First-principles data

sodium tetraiodoindate (P2$_1$/c, No. 14)
functional: r²SCAN+rVV10
volume: 41.0 Å³/atom
lab value: volume 42.34 Å³/atom (diffraction)